DFT results

Calculations on CoNiPd2 (space group P4/mmm) with DFT-LDA yield a magnetization M of 0.80 μB per atom. With rSCAN, we obtain for Ca3PbF8 (space group Pm-3m) (remark: doubtful: it includes the strain energy of another functional's geometry) a mixing enthalpy with respect to Fm-3m CaF2 and Fm-3m PbF2 of 19.20 meV/atom. Calculations on Au2HgSe4Si (space group I-42m) with r2SCAN meta-GGA yield an E_form of -0.16 eV atom⁻¹. With r2SCAN meta-GGA, we obtain for Si3Sn (space group R-3m) a lowest zone-centre optic mode frequency (negative when imaginary) of 52.92 cm⁻¹. With SevenNet-l3i5 (machine-learned potential), we obtain for Al4CuInY (space group P4/mmm) a compression modulus of 81 GPa. Calculations on Rh2SiZn (space group P4/mmm) with AM05 yield an E_form of -0.74 eV atom⁻¹. Calculations on O4Y2Zn (space group Fd-3m) with r²SCAN+D3(BJ) yield a total (electronic + ionic) dielectric constant of 15.8. With r2SCAN meta-GGA, we obtain for SbSc2Te (space group R-3m) (lattice fixed to that of Sc2SbSe) a D(E) averaged from about 0.2 eV below to about 0.2 eV above EF of 0.448 states/eV per atom, an average electron speed at the Fermi level of 5.628 10⁵ m/s, a ħω_p (directional average) of 4.648 eV, an intraband plasma energy for polarisation parallel to the basal plane of 4.721 eV, an unscreened plasma frequency along c of 4.500 eV and a product of resistivity and electron mean free path, averaged over directions of 15.16 10⁻¹⁶ Ω m². With DFT-LDA, we obtain for InSe2Y (space group R3m) (remark: doubtful: it includes the strain energy of another functional's geometry) an E_form of -1.28 eV atom⁻¹. With GGA-PBEsol, we obtain for RhCu4 (space group I4/mmm) a lowest zone-centre optic mode frequency (negative when imaginary) of 106.8 cm⁻¹, a phonon-induced electrical resistivity parallel to the basal plane at room temperature of 8.729 μΩ cm, a phonon-limited resistivity along the c axis at room temperature of 12.26 μΩ cm, an electron-phonon coupling strength λ of 0.272 and an electron mean free path at room temperature of 9.424 nm. With OFR2, we obtain for zinc blende CdS (space group F-43m) an E_form of -0.73 eV atom⁻¹. As measured, it has a formation enthalpy of -148 kJ/mol (give or take 0.022, at 298 K, by oxide melt solution calorimetry). With r²SCAN0, we obtain for Al4SeS5 (space group Cm) a calculated energy gap of 3.03 eV. With r2SCAN meta-GGA, we obtain for Ni2Ru3 (space group R-3m) a D(E) averaged from about 0.2 eV below to about 0.2 eV above EF of 1.395 states/eV per atom. With HSE06 hybrid DFT, we obtain for Ag2LaSn2Sr (space group P-3m1) a calculated energy gap of 0.00 eV. With GGA-PBEsol, we obtain for CaNi4O8 (space group R-3m) a D(E) averaged from about 0.4 eV below to about 0.4 eV above EF of 0.614 states/eV per atom, a spin polarization near EF of 32.30 % and a maximum spin magnetic moment on a single atom of 1.234 Bohr magnetons. Calculations on H2LaO2Y (space group P-4m2) (1/1 superlattice) with r²SCAN+D3(BJ) (remark: doubtful) yield an average electron effective mass of 0.64 m_e. Calculations on AlAsC2Zr4 (space group P-6m2) with HSE06 hybrid DFT yield an E_form of -0.97 eV atom⁻¹. Calculations on NbNiSn (space group F-43m) (under 4.5 GPa) with HSE06 hybrid DFT yield a D(E) averaged from about 0.2 eV below to about 0.2 eV above EF of 0.714 states/eV per atom and an average electron speed at the Fermi level of 3.634 10⁵ m/s. Calculations on C3TaV2W3 (space group P3m1) with MGGAC yield a D(E) averaged from about 0.2 eV below to about 0.2 eV above EF of 0.387 states/eV per atom. With r2SCAN meta-GGA, we obtain for B4TiW3 (space group Pmm2) an electron-phonon coupling strength λ of 0.509 and an electron mean free path at room temperature of 7.232 nm. With AM05, we obtain for CuGa2Rh4Y (space group P4/mmm) a D(E) averaged from about 0.2 eV below to about 0.2 eV above EF of 0.478 states/eV per atom. Calculations on Be4OSe3 (space group P-43m) (+1% strain applied along the [110] axis) with GGA-PBEsol (remark: without LO-TO splitting) yield a maximum zone-center phonon frequency (no LO-TO splitting) of 645 cm⁻¹. With r²SCAN+SOC, we obtain for ZnAg (space group P-3m1) a cell volume per atom of 15.8 Å³/atom. In the lab, ZnAg (Pm-3m) shows a volume of 15.72 Å³/atom (diffraction). With HSE06 hybrid DFT, we obtain for AlAu2F6Na (space group R-3) (remark: doubtful) a directional harmonic mean hole mass ⟨1/mh*⟩⁻¹ of 4.415 m_e. With DFT-LDA, we obtain for O4TiV (space group Pnc2) (remark: doubtful: it includes the strain energy of another functional's geometry) an E_form of -3.07 eV atom⁻¹. With GGA-PBEsol, we obtain for Ba2AuCu (space group R3m) (-1.2% uniaxial strain along [1-100]) a D(E) averaged from about 0.2 eV below to about 0.2 eV above EF of 0.672 states/eV per atom, an average electron speed at the Fermi level of 3.518 10⁵ m/s, a strain energy of 0.634 meV/atom and a longitudinal stress in uniaxial tension (+) or compression (−) of -0.442 GPa. Calculations on Cl6Cs2Pu (space group P-3m1) (+1.6% biaxial strain parallel to (11-20)) with HSE06 hybrid DFT yield a calculated energy gap of 3.06 eV. Calculations on MoS6TiW (space group P3m1) with GFN1-xTB (tight binding) (remark: doubtful: it relaxed to a cell whose proportions differ from the given one's by over 8%) yield a lowest zone-centre optic mode frequency (negative when imaginary) of 19.71 cm⁻¹. Calculations on CaGeRh3Sn (space group P-6m2) with rev-vdW-DF2 (remark: doubtful) yield a D(E) averaged from about 0.4 eV below to about 0.4 eV above EF of 0.527 states/eV per atom. With PET-MAD-S 1.6 (machine-learned potential), we obtain for CLa2RhZn (space group P4/mmm) a cell volume per atom of 22.2 Å³/atom. With HSE06 hybrid DFT, we obtain for Ga5LuZn (space group P4/mmm) a cell volume per atom of 18.8 Å³/atom. With GGA-PBEsol, we obtain for YNiZnSi2 (space group I-4m2) an E_form of -0.72 eV atom⁻¹.